Computed values

cubic MnPd7 in Fm-3m
functional: PBEsol+DMFT
remark: not the ground state
largest long-lived d-shell local moment in the paramagnetic state: 4.161 Bohr magnetons
largest unscreened (instantaneous) d-shell local moment: 4.231 Bohr magnetons

(10-10)-oriented hexagonal La3CoAl3Si2 surface in P-62m, 12.2 Å slab
functional: LDA
density of states N(E) averaged over approximately EF ± 0.2 eV: 0.582 states/eV per atom

(001)-oriented tetragonal La5RuTe4 surface in I4/m, 6.4 Å slab
functional: PBEsol
calculated Eg: 0.00 eV

Ni5As in C2/m
functional: PBEsol
remark: without LO-TO splitting
ω_max(Γ): 317 cm^-1

(010)-oriented monoclinic BiGaSe3 surface in P21/m, 3.9 Å slab
functional: HSE06
calculated Eg: 2.91 eV

tetragonal germanium dioxide in I-4, P_O defect (site 2 of 2), 1 of 24 replaced
functional: HLE16
total magnetic moment per cell: 0.996 Bohr magnetons
largest single-site spin moment (m_max): 0.504 Bohr magnetons

A15 V3Au in Pm-3n, Mo_Au defect, 1 of 8 replaced
functional: r2SCAN+SOC
density of states N(E) averaged over approximately EF ± 0.4 eV: 1.215 states/eV per atom

tetragonal Ta2MoCo9 in P4/mmm, Fe_Co defect (site 3 of 4), 1 of 36 replaced
functional: r2SCAN
density of states N(E) averaged over approximately EF ± 0.4 eV: 0.794 states/eV per atom

VW4CN4 in P3m1, F substituting for N (site 4 of 4), 1 in 16
functional: r2SCAN
density of states N(E) averaged over approximately EF ± 0.4 eV: 0.344 states/eV per atom

orthorhombic Gd3SnO in C222
functional: PBEsol
density of states N(E) averaged over approximately EF ± 0.4 eV: 1.366 states/eV per atom
largest single-site spin moment (m_max): 6.910 Bohr magnetons

monoclinic cobalt pyrovanadate in C2/m
functional: r2SCAN+rVV10
volume: 11.6 Å³ per atom
observed: Co2V2O7 (P21/c): volume = 11.71 Å³/atom (diffraction)

(101)-oriented tetragonal NbPt3Al2 surface in P4/mmm, 13.7 Å slab
functional: OFR2
remark: doubtful: it includes the strain energy of another functional's geometry
surface formation energy: 2.03 J/m^2

hexagonal In2AlAs3 in P63mc, In_i^0 defect, relative to the pure elements, supercell of 36 atoms
functional: BLYP
remark: doubtful: it includes the strain energy of another functional's geometry
formation energy E_f: 3.37 eV

Ba3Ti2SnO9 in Cmm2, neutral O interstitial, 30-atom cell, from the pure elements
functional: SevenNet-l3i5 (machine-learned potential)
formation energy E_f: 1.44 eV

tetragonal LiLuS2 in I41/amd
functional: MACE-MPA-0 (machine-learned potential)
stiffness matrix element C44: 32.05 GPa
Poisson's ratio (Voigt–Reuss–Hill average): 0.217
polycrystalline longitudinal sound velocity: 4.487 km/s
isotropic aggregate VS: 2.698 km/s
θD from elastic constants: 330.9 K

GaSb in I-4m2, (100) surface, 13.6 Å film
functional: r2SCAN+rVV10
density of states N(E) averaged over approximately EF ± 0.2 eV: 0.422 states/eV per atom

(010)-oriented monoclinic La6GeTe3S2 surface in C2/m, 19.3 Å slab
functional: SevenNet-l3i5 (machine-learned potential)
surface formation energy: 0.56 J/m^2

lanthanum bromide, slab cut parallel to the (0001) plane, thickness ≈ 11 Å, I substituted for the outermost Br
functional: PBEsol
electron affinity: 3.59 eV

Ca3Pd4Bi2 in C2/m, neutral Pd vacancy (9-fold site), 36-atom cell, from the pure elements
functional: SevenNet-0 (machine-learned potential)
formation energy E_f: 0.53 eV

monoclinic antimony telluroiodide in C2/m, Te_Sb^0 defect, periodic cell with 36 atoms
functional: PBEsol+SOC
remark: doubtful: the moment doesn't fit the electron count, so bands are partly filled on this k-mesh
total magnetic moment per cell: 0.817 Bohr magnetons
largest single-site spin moment (m_max): 0.164 Bohr magnetons
maximum absolute m_orb over all atomic sites: 0.029 Bohr magnetons

orthorhombic TiNi3Si4 in Pmc21, V_Ni^0 defect (12-fold site), relative to the pure elements, supercell of 32 atoms
functional: LDA
remark: doubtful: it includes the strain energy of another functional's geometry
formation energy E_f: 2.03 eV

Mn5Si3-type Y5Si3, Nb_Si defect, 1 of 12 replaced
functional: PET-OMAD-S (machine-learned potential)
substitution energy: 3.36 eV

CaPd2Au4 in I4/mmm, Cd substituting for Pd, 1 in 8
functional: HSE12s
density of states N(E) averaged over approximately EF ± 0.4 eV: 0.233 states/eV per atom

monoclinic ZrSnS4 in Cm
functional: r2SCAN+D3(BJ)
calculated Eg (direct): 0.968 eV